Calculated properties

r2SCAN gives HfSnS2Se2 (C2) a lattice constant a of 13.05 Å, a lattice constant b of 7.495 Å and a lattice constant c of 7.438 Å.
HSE06 gives orthorhombic perovskite CaTiO3 a lattice constant a of 5.438 Å, a lattice constant b of 7.619 Å, a lattice constant c of 5.362 Å, a density of 4.064 g/cm³, a mean distance to the nearest neighbour of 2.030 Å and a mean distance from Ca to its 8 nearest neighbours of 2.508 Å. When it is measured, a = 3.8 Å (perovskite, pseudocubic cell, true symmetry lower, on the paper's own axes) and the density is 3.98 g/cm³ (298 K).
r2SCAN predicts that nitrogen substituting for sulfur (site 1 of 2) in Cd4S3Se (P-4m2, tetragonal) (1 in 12) has a lattice constant a of 4.140 Å, a lattice constant c of 11.88 Å, a mean distance from the doped site to its 4 nearest neighbours of 2.177 Å and a change in volume per atom of -2.922 %.
r2SCAN predicts that CdZn5Se3Te3 (Cm, monoclinic) has a lattice constant a of 15.71 Å, a lattice constant b of 4.216 Å and a lattice constant c of 9.994 Å.
r2SCAN predicts that MoZn3 (P63/mmc, hexagonal) has a lattice constant a of 5.395 Å, a lattice constant c of 8.911 Å, a density of 8.636 g/cm³, a mean distance to the nearest neighbour of 2.695 Å and a shortest distance between two atoms of 2.690 Å.
rVV10 gives antimony substituting for vanadium (site 1 of 2) in TaWV2S8 (Pmm2, orthorhombic) (1 in 4) a lattice constant a of 3.333 Å, a lattice constant b of 12.19 Å, a lattice constant c of 5.771 Å, a mean distance from the doped site to its 6 nearest neighbours of 2.622 Å and a change in volume per atom of 4.470 %.
r2SCAN predicts that bismuth substituting for tin (next to 1 Ge and 3 Sn) in Sn3Ge7Si2 (P3m1, trigonal) (1 in 9) has a lattice constant a of 4.121 Å, a lattice constant c of 20.75 Å, a mean distance from the doped site to its 4 nearest neighbours of 2.818 Å and a change in volume per atom of 0.871 %.
PBEsol gives hafnium substituting for titanium in anatase (TiO2) (under -1% of biaxial strain in the (001) plane, 1 in 10) a lattice constant a of 3.736 Å, a lattice constant c of 9.904 Å, a mean distance from the doped site to its 6 nearest neighbours of 2.036 Å and a change in volume per atom of 1.913 %.
r2SCAN predicts that indium substituting for thallium in TlPdF3 (Pm-3m, cubic) (1 in 8) has a lattice constant a of 4.273 Å, a mean distance from the doped site to its 12 nearest neighbours of 3.021 Å and a change in volume per atom of -0.007 %.
HSE06 gives SrCa5S6 (C2/m, monoclinic) a lattice constant a of 7.053 Å, a lattice constant b of 12.22 Å and a lattice constant c of 7.051 Å.
r2SCAN+D3(BJ) gives niobium substituting for antimony (site 2 of 4) in Sb8Te3 (R-3m, rhombohedral) (4.17% Nb) a lattice constant a of 4.314 Å, a lattice constant c of 62.66 Å, a mean distance from the doped site to its 3 nearest neighbours of 2.872 Å and a change in volume per atom of -2.715 %.
r2SCAN predicts that K2HgSnSe4 (I-42m, tetragonal) has a lattice constant a of 8.120 Å and a lattice constant c of 7.053 Å. As measured, K2HgSnSe4 (I-42m) has a = 8.068, c = 6.95 Å (diffraction).
r2SCAN gives lead substituting for tin in chalcopyrite CdSnAs2 (I-42d, tetragonal) (1 in 8) a lattice constant a of 6.165 Å, a lattice constant c of 12.04 Å, a mean distance from the doped site to its 4 nearest neighbours of 2.710 Å and a change in volume per atom of 0.698 %.
PBEsol predicts that GaAlAs2 (Cm, monoclinic) has a lattice constant a of 7.487 Å, a lattice constant b of 12.29 Å and a lattice constant c of 3.701 Å.
r2SCAN gives indium substituting for scandium (next to 3 Sb, 2 Sc and 3 Te) in Sc10Sb3Te3 (P-62m, hexagonal) (1 in 20) a lattice constant a of 8.543 Å, a lattice constant c of 5.856 Å, a mean distance from the doped site to its 8 nearest neighbours of 3.093 Å and a change in volume per atom of 1.537 %.
r2SCAN predicts that InBiSb (P63/mmc, hexagonal) (remark: doubtful: the k-mesh, or the interpolation on it, may be too coarse) has a lattice constant a of 5.671 Å and a lattice constant c of 6.387 Å.